Task: estimate the DFT (PBE) result for the (001) facet of CuNi3Sn2 in Immm, no. 71 (12.8 Å film).
Answer: calculated VBM–CBM gap 0.0 eV

Q: What does DFT (PBEsol) give for a (10-10) film of AuCuSb2 (about 11 Å thick) (remark: doubtful)?
A: The electronic density of states near the Fermi level (within about 0.2 eV) is 0.316 states/eV per atom.

Q: What does PET-OMat-S (machine-learned potential) give for the neutral Na vacancy (V_Na) (site 2 of 2) in beta-sodium disulfide (32-atom cell, Na-rich)?
A: The E_form is 2.1 eV.

Q: What does DFT (r2SCAN) give for a neutral Si-on-Ni antisite (Si_Ni) in CoNiGeSi in Pmn2_1, no. 31 (32-atom cell, from the pure elements) (remark: doubtful: it includes the strain energy of another functional's geometry)?
A: The E_form is 2.0 eV.

Q: What does DFT (r2SCAN) give for neutral H at an interstitial site (H_i) in Ga2NAs in R3m, no. 160 (28-atom cell, from the pure elements) (remark: doubtful: it includes the strain energy of another functional's geometry)?
A: The E_form is -0.2 eV.

Q: What does MACE-MPA-0 (machine-learned potential) give for Ga3P2As in P3m1?
A: The V/N is 22 Å³ per atom.

Task: estimate the DFT (PBEsol) result for a (001) film of TiSi2 (about 11 Å thick, with Ta for the outermost Ti).
Answer: average distance from each atom to its closest neighbor 2.540 Å, z_max − z_min of the atomic positions 8.690 Å and first-neighbor distance from a substitutional site to the film's host atoms 2.519 Å

Task: estimate the HSE06@PBE result for the (11-20) surface of SnGe2Se2Te in P3m1 (4.2 Å film).
Answer: conduction band minimum below the vacuum level 3.7 eV

Q: What does revPBE give for indium(III) fluoride in R-3c, no. 167?
A: The calculated VBM–CBM gap is 4.4 eV.
As measured, it has a band gap of 8.2 eV.

Task: estimate the DFT (PBEsol) result for the (110) facet of CoCu2 in I4/mmm, no. 139 (3.5 Å film).
Answer: electron work function 4.8 eV

Task: estimate the DFT (PBE) result for the (0001) facet of C40 chromium disilicide (4.2 Å film) (remark: doubtful).
Answer: electron work function 4.3 eV
Experiment gives CrSi2 (P6222) a work function of 3.9 eV (approximate mid-value of reported values).

Q: What does SCAN give for the neutral Mg vacancy (V_Mg) in wurtzite magnesium telluride (36-atom cell) (remark: doubtful)?
A: The total spin moment per cell is 2 Bohr magnetons.

Q: What does DFT (r2SCAN) give for a neutral Pd-on-Ge antisite (Pd_Ge) in Heusler LiPd2Ge in Fm-3m, no. 225 (32-atom cell, from the pure elements)?
A: The E_form is 0.9 eV.

Q: What does DFT (PBEsol) give for the (010) facet of Ba2AlAs in Amm2, no. 38 (12.7 Å film) (remark: doubtful: it includes the strain energy of another functional's geometry)?
A: The surface energy per unit area is 0.7 J m⁻².

Task: estimate the HSE06@PBE result for Ga2AlSbAs2 in Imm2, no. 44.
Answer: calculated VBM–CBM gap 1.1 eV

Q: What does DFT (PBE) give for an Al-for-Ge substitution (Al_Ge) (site 1 of 2) in HfTiGe2O8 in I-4m2, no. 119 (1 in 4)?
A: The cell length a is 6.553 Å, the unit-cell parameter c is 6.302 Å, the average nearest-neighbor distance at the 4-coordinate dopant site is 1.777 Å and the volume change per atom is -0.137 %.

Task: estimate the hybrid DFT (HSE06) result for the (11-20) facet of Mg2SSe in R3m, no. 160 (10.3 Å film).
Answer: calculated lowest direct band-gap energy E_dir 3.767 eV

Q: What does MACE-MPA-0+D3(BJ) (machine-learned potential) give for the (11-20) facet of In2PAs in P3m1, no. 156 (4.3 Å film)?
A: The surface energy per unit area is 0.6 J m⁻².

Task: estimate the DFT (PBE) result for the (10-10) facet of W2Mo in P-3m1, no. 164 (7.7 Å film) (remark: doubtful: it includes the strain energy of another functional's geometry).
Answer: surface energy per unit area 3.7 J m⁻²

Task: estimate the DFT (PBEsol) result for Ge3Sn in P-4m2.
Answer: electronic density of states near the Fermi level (within about 0.4 eV) 0.068 states/eV per atom

Q: What does DFT (PBE) give for orthorhombic platinum silicide?
A: The cell length a is 5.661 Å, the b is 3.635 Å, the unit-cell parameter c is 5.995 Å, the density is 12.02 g/cm^3, the average distance from each atom to its closest neighbor is 2.442 Å and the minimum nearest-neighbour distance is 2.442 Å.
Experimentally, it has a = 5.93 Å (oP8, on the paper's own axes) and a density of 12.4 g/cm³ (MnP type).

Q: What does DFT (r2SCAN) give for the (100) surface of HfZrSi2 in P21/m (15.9 Å film) (remark: doubtful: it includes the strain energy of another functional's geometry)?
A: The surface energy per unit area is 1.9 J m⁻².

Task: estimate the DFT (PBE) result for the (0001) facet of hexagonal diamond tin (3.9 Å film, hydrogen-capped).
Answer: ionization potential 5.0 eV

Task: estimate the DFT (r2SCAN) result for the (110) facet of Fe2CoNi in Pmmm, no. 47 (4.0 Å film).
Answer: calculated VBM–CBM gap 0.0 eV

Task: estimate the PBEsol+D3(BJ) result for a neutral Sb vacancy (site 4 of 6) in Sb6SeTe8 in P1 (30-atom cell, from the pure elements) (remark: doubtful: it includes the strain energy of another functional's geometry).
Answer: E_form 1.9 eV

Q: What does DFT (PBE) give for a neutral Br-on-Li antisite (Br_Li) in rock-salt lithium bromide (54-atom cell, Li-rich)?
A: The E_form is 8.1 eV.

Task: estimate the HSE06@PBE result for the (11-20) facet of GaAl2PAs2 in P3m1, no. 156 (7.9 Å film).
Answer: calculated VBM–CBM gap 1.8 eV

Q: What does DFT-LDA give for a free-standing 2D crystal of TiSeTe in P3m1, no. 156 (2 layers)?
A: The cleavage energy is 0.3 J m⁻².

Task: estimate the PBE+D3(BJ) result for the (010) facet of PbSn3O8 in Cmmm, no. 65 (10.3 Å film) (remark: doubtful: it includes the strain energy of another functional's geometry).
Answer: surface energy per unit area 1.2 J m⁻²

Q: What does DFT (PBE) give for fluorite magnesium fluoride in Fm-3m, no. 225?
A: The calculated VBM–CBM gap is 6.2 eV.
In experiments on MgF2 (P42/mnm), the band gap is 12.4 eV (reflectance).

Q: What does DFT (PBE) give for the (11-20) facet of HgZnSSe in R3m, no. 160 (8.3 Å film)?
A: The conduction band minimum below the vacuum level is 4.6 eV.

Q: What does DFT (PBEsol) give for a Mn-for-Fe substitution (Mn_Fe) in FeTeSe in Pmn2_1, no. 31 (25% Mn)?
A: The total spin moment per cell is 1 Bohr magnetons and the largest on-site spin moment is 1.484 Bohr magnetons.